HSE12 run on ScV2B6 (P6/mmm) finished: bulk modulus B_0 = 274 GPa
PET-OMat-S (machine-learned potential) run on ordered Ta0.5Nb0.5Ti2Mo (P-4m2, tetragonal) finished: bulk modulus B_0 = 148 GPa
PET-MAD-S 1.6 (machine-learned potential) run on Au2Cs3I (C2/m, monoclinic), C2/m order finished: bulk modulus B_0 = 9 GPa
PET-MAD-S 1.6 (machine-learned potential) run on Ca2F8Ge (C2/m, monoclinic) finished: bulk modulus B_0 = 75 GPa
MACE-MPA-0 (machine-learned potential) run on CsMgP (P4/nmm, tetragonal) finished: bulk modulus B_0 = 24 GPa
PBEsol run on MgPbSe2 (P4/mmm, tetragonal) finished: bulk modulus B_0 = 57 GPa
HSE06 run on AlTi3 (Pm-3n, cubic) finished: bulk modulus B_0 = 118 GPa; vs measured: AlTi3 (P63/mmc): bulk modulus = 113 GPa
PBEsol run on Cu2MnSSe3Si (Cm, monoclinic) finished: bulk modulus B_0 = 75 GPa
LDA run on CoPbSc2 (P4/mmm, tetragonal) finished: bulk modulus B_0 = 87 GPa
SevenNet-0 (machine-learned potential) run on OP3TaY2 (Immm, orthorhombic) finished: bulk modulus B_0 = 107 GPa
MACE-MPA-0 (machine-learned potential) run on ordered AgTe0.5S0.5 (Cmc21, orthorhombic) finished: bulk modulus B_0 = 30 GPa
PET-MAD-S 1.6 (machine-learned potential) run on Ti2GeN (R-3m) finished: bulk modulus B_0 = 153 GPa
PET-OMat-S+D3(BJ) (machine-learned potential) run on AgTe2Y (P-3m1, trigonal) finished: bulk modulus B_0 = 56 GPa
PBEsol run on AsCoCu (F-43m, cubic) finished: bulk modulus B_0 = 157 GPa
MACE-MPA-0 (machine-learned potential) run on O6SrV2 (P-31m, trigonal) finished: bulk modulus B_0 = 93 GPa
r2SCAN run on Ta3V4 (I4/mmm, tetragonal) finished: bulk modulus B_0 = 195 GPa